Calculated properties

We ran PBEsol on Mg4MnO5 [No. 139] (under biaxial strain of -2% in the (001) plane) and found that its density of states within about 0.2 eV of the Fermi level is 0.083 states/eV per atom, its spin polarisation near the Fermi level is -24.01 %, its largest spin moment on one atom is 4.127 μB, its energy relative to the unstrained cell is 7.564 meV/atom and its mean in-plane stress, positive in tension is -6.508 GPa. We ran PBEsol on ordered Sn0.5Ge0.5Se0.25Te0.75 [No. 8] (remark: doubtful: the gap is so narrow that the bands may be inverted) and found that its hole mass (harmonic mean over directions) is 0.319 m_e. We ran rev-vdW-DF2 on Mo2SSe3 [Pmn21] (-1.6% biaxial strain in the (001) plane) and found that its calculated band gap is 0.88 eV. When Ba2SrTi3O9 [Cmmm] (-0.5% biaxial strain in the (001) plane) is calculated with PBEsol, the longest distance from Sr to its first shell of neighbours is 2.777 Å and the strain normal to the (001) plane is 0.340 %. We ran PBEsol on ordered Cu2Sb0.75As0.25 [No. 99] and found that its energy of formation is 0.01 eV/atom. We ran r2SCAN+D3(BJ) on niobium pentafluoride [No. 87] (same cell size and shape as BiF5) and found that its lowest optical phonon at the zone centre (negative if imaginary) is -230.5 cm⁻¹, its mean electronic relative permittivity is 2.373, its long-wavelength refractive index (mean over directions) is 1.540 and its birefringence (extraordinary less ordinary index) is 0.003. We ran PBE on Al4Co2MnNi [No. 47] (Pmmm-ordered) and found that its net moment is 0.10 μB/atom. When zinc-blende tin carbide is calculated with PET-OMat-S (machine-learned potential), the shear modulus (Hill average) is 87.69 GPa, the Young's modulus (Hill average) is 211.1 GPa, the elastic constant C11 is 198.8 GPa, the elastic constant C12 is 78.88 GPa and the elastic constant C44 is 113.2 GPa. When Mn2HgS3 [Imm2] (spins ferromagnetic) is calculated with LDA, the density of states within about 0.4 eV of the Fermi level is 0.267 states/eV per atom, the spin polarisation near the Fermi level is -16.78 % and the largest spin moment on one atom is 4.150 μB. When ordered Ba0.5Ca0.5Pd2P2 [No. 139] is calculated with vdW-DF-C09 (remark: doubtful: it includes the strain energy of another functional's geometry), the energy of formation is -0.84 eV/atom. When aluminum nitride [No. 187] is calculated with HSE06@PBE, the calculated smallest direct gap is 2.805 eV. In experiments on AlN (F-43m), the smallest direct gap is 5.93 eV (film, spectroscopic ellipsometry). When rubidium cadmium bromide [No. 221] is calculated with LDA, the shear modulus (Hill average) is 14.19 GPa, the Young's modulus (Hill average) is 37.24 GPa, the elastic constant C11 is 63.46 GPa, the elastic constant C12 is 17.83 GPa and the elastic constant C44 is 10.23 GPa. We ran PBEsol on HfTi8 [No. 38] and found that its lattice constant a is 2.827 Å, its lattice constant b is 4.553 Å, its lattice constant c is 23.69 Å, its density is 6.115 g/cm³, its mean distance to the nearest neighbour is 2.679 Å and its shortest distance from Hf to its first shell of neighbours is 2.671 Å. When ordered GeS0.5Te0.5 [No. 6] (under biaxial strain of +1.6% in the (001) plane) is calculated with r2SCAN, the calculated band gap is 0.35 eV. When zinc-blende Si0.5Ge0.5 is calculated with GFN1-xTB (tight binding) (remark: without LO-TO splitting), the top optical phonon is 332 cm-1. Experiment gives Si0.5Ge0.5 (diamond-type random alloy, Fd-3m) a highest zone-centre phonon of 490 cm⁻¹ (film, 300 K, Raman scattering). We ran PBE+D3(BJ) on ordered In0.75Ga0.25Se [No. 156] (under uniaxial strain of +1.5% in the [1-100] direction) and found that its energy relative to the unstrained cell is 1.108 meV/atom and its uniaxial stress, positive in tension is 0.870 GPa.